Within optB86b-vdW, LiAlO2 in P41212 is found to have a longitudinal speed of sound of 7.95 km/s, a transverse speed of sound of 4.42 km/s and a Debye temperature of 664 K. Measurements on LiAlO2 (phase not stated) find a Debye temperature of 676 K (calorimetric, low-temperature heat capacity).
corundum-type Ta2Mg4O9 was studied in r2SCAN meta-GGA, where its volume equals 11 Å³ per atom. When it is measured, the volume is 10.82 Å³/atom (diffraction).
bertrandite Be4Si2O9H2 was studied in PBEsol, Reuss's bound, as under hydrostatic pressure, where its bulk modulus equals 64 GPa. Experiment gives it a bulk modulus of 70 GPa (bertrandite, single crystal, isothermal, static compression).
Within HSE06+D3, trigonal ZrRb2F6 in P-3m1 (remark: without LO-TO splitting) is found to have a top optical phonon of 589 cm⁻¹.
monoclinic CrP4 in C2/c was studied in BLYP, where its spin moment of Cr equals 1.10 μB.
rhombohedral KBO2 in R-3c was studied in optB86b-vdW, where its lattice constant a equals 12.799 Å and its lattice constant c equals 7.124 Å. In the lab, it shows a = 12.77, c = 7.35 Å.
Within PET-OMat, Reuss's bound at 300 K, on a structure that the potential relaxed and DFT didn't, nickelphosphide (Ni3P) is found to have a bulk modulus of 197 GPa. Measurements on Ni3P (I-4) find a bulk modulus of 195 GPa (295 K, synchrotron XRD in a diamond anvil cell with neon).
Within r2SCAN+rVV10, monoclinic Nb2Rb3AsSe11 in Cc is found to have a cohesive energy of 3.74 eV per atom.
Within LAK, jacobsite (Fe2MnO4) is found to have an energy of formation of -1.9 eV per atom. In experiments on Fe2MnO4 (Fd-3m), the formation enthalpy is -292.8 kcal/mol (spinel, 298 K, galvanic cell EMF).
Within revPBE+D3, brucite MgO2H2 in P-3m1 (remark: the highest of several in any direction) is found to have a LO phonon at Γ of 3767 cm⁻¹.
Within RPBE, chalcopyrite AgAlS2 in I-42d is found to have a lattice constant a of 5.836 Å and a lattice constant c of 10.577 Å. Experimentally, it has a = 5.695, c = 10.26 Å.
Within LAK, L10 PtFe in P4/mmm is found to have a spin moment of Fe of 3.42 μB and a spin moment of Pt of 0.51 μB. As measured, it has an ordered moment of 2.8 μB (for Fe, by neutron diffraction, on a bulk sample).
Within r2SCAN+rVV10, monoclinic CrPbO4 in P2_1/c is found to have a lattice constant a of 6.760 Å, a lattice constant b of 7.371 Å, a lattice constant c of 8.688 Å and a cell angle β of 127.53 degrees. Experimentally, it has b = 7.434 Å (290 K, time-of-flight neutron powder diffraction, on the paper's own axes).
diopside (MgCaSi2O6) was studied in PBE0, where its isotropic shear modulus equals 69.8 GPa, its isotropic Young's modulus equals 172 GPa, its isotropic Poisson's ratio equals 0.236, its elastic constant C11 equals 202 GPa, its elastic constant C12 equals 69.1 GPa and its elastic constant C13 equals 55.5 GPa. In the lab, it shows a shear modulus of 67 GPa (clinopyroxene, 298 K), a Young's modulus of 170 GPa (diopside, sintered bioceramic) and a Poisson's ratio of 0.252 (diopside, single crystal, 298 K, Hill average from single-crystal elastic constants, Brillouin scattering).
Within vdW-DF2, half-Heusler SnNiZr is found to have an isotropic shear modulus of 59.6 GPa, an isotropic Young's modulus of 150 GPa, an isotropic Poisson's ratio of 0.256, an elastic constant C11 of 188 GPa, an elastic constant C12 of 59.6 GPa and an elastic constant C13 of 59.6 GPa. In experiments on SnNiZr (F-43m), the shear modulus is 75.1 GPa (half-Heusler, isotropic polycrystal, printed as c44, RUS), the Young's modulus is 187.7 GPa (half-Heusler, polycrystal, RUS) and the Poisson's ratio is 0.249 (half-Heusler, polycrystal, hot-pressed).
rock salt BaS in Fm-3m was studied in optB86b-vdW, where its volume equals 32 Å³ per atom. Measurements on it find a volume of 32.58 Å³/atom (diffraction).
Within rev-vdW-DF2, rock salt PbS is found to have a volume of 27 Å³ per atom. As measured, PbS (Fm-3m) has a volume of 26.06 Å³/atom (250 K, diffraction).
Within r2SCAN0, ThCr2Si2-type Pd2BaAs2 is found to have a lattice constant a of 4.498 Å and a lattice constant c of 10.270 Å. Measurements on it find a = 4.489, c = 10.322 Å (ThCr2Si2-type tetragonal, single crystal, 300 K, powder X-ray diffraction).
Within r2SCAN, Reuss's bound at 300 K, bcc Ba is found to have a bulk modulus of 8 GPa. In the lab, it shows a bulk modulus of 10.3 GPa (bcc).
CeVO4 in I41/amd was studied in HSEsol (remark: in its own antiferromagnetic order), where its net moment equals 0.0 μB per atom.
bismuthinite (Bi2S3) in Pnma was studied in optB88-vdW, under hydrostatic pressure, where its bulk modulus equals 33 GPa. In the lab, it shows a bulk modulus of 36.6 GPa (pressure-volume equation of state).
Within RPBE, chalcopyrite MgSiP2 in I-42d is found to have a lattice constant a of 5.789 Å and a lattice constant c of 10.341 Å. In the lab, it shows a = 5.72, c = 10.11 Å.
zinc blende ZnS was studied in GGA-PBEsol, where its isotropic shear modulus equals 34.7 GPa, its isotropic Young's modulus equals 90.8 GPa, its isotropic Poisson's ratio equals 0.308, its elastic constant C11 equals 107 GPa, its elastic constant C12 equals 64.8 GPa and its elastic constant C13 equals 64.8 GPa. Experiment gives ZnS (F-43m) a shear modulus of 30.9 GPa (isotropic average of measured elastic constants), a Young's modulus of 75 GPa (zincblende), a Poisson's ratio of 0.318 (zincblende, polycrystal, CVD multispectral grade), a C11 of 103.2 GPa (cubic, single crystal) and a C12 of 65 GPa (sphalerite, single crystal, 298 K).
B1 NbC was studied in BEEF-vdW, where its TO phonon at Γ equals 514 cm⁻¹. Experimentally, it has a zone-centre TO phonon of 17 THz, or 567 cm⁻¹ (zone-centre optical mode, TO and LO not distinguished).
HfAu in P4/nmm was studied in RPBE, where its volume equals 20 Å³ per atom.
Within B3LYP, P2Se5 in P21/c (on the r2SCAN+rVV10 structure) (remark: it relaxed far from the starting structure) is found to have a calculated least direct gap of 2.38 eV.
Pt in Fm-3m was studied in AM05, where its spin moment of Pt equals 0.00 μB.
orthorhombic IrSi was studied in PET-MAD (a learned potential that was trained on r2SCAN), at its own relaxed structure and not DFT's, where its volume equals 14 Å³ per atom. When IrSi (Pnma) is measured, the volume is 13.99 Å³/atom (diffraction).
hexagonal Cs3As in P6_3cm was studied in optB88-vdW, where its lattice constant a equals 10.734 Å and its lattice constant c equals 11.164 Å. In experiments on it, a = 10.783, c = 11.147 Å (293 K, diffraction).
PrNi in Cmcm was studied in PBE+D3, where its lattice constant a equals 3.821 Å, its lattice constant b equals 10.513 Å and its lattice constant c equals 4.309 Å. In the lab, it shows a = 3.831, b = 10.543, c = 4.369 Å (diffraction, on the paper's own axes).
Within GGA-PBEsol, rhombohedral Ag5IO6 in R-3c is found to have a lattice constant a of 5.833 Å and a lattice constant c of 32.597 Å. When it is measured, a = 5.937, c = 32.147 Å (diffraction).
Within r2SCANh, orthorhombic Ti4BaO9 in Pmmn (remark: of the electrons alone, at long wavelengths) is found to have a refractive index of 2.21 and a birefringence of 0.0626. In experiments on it, the refractive index is 2.44 (orthorhombic, at 589 nm, greatest principal value).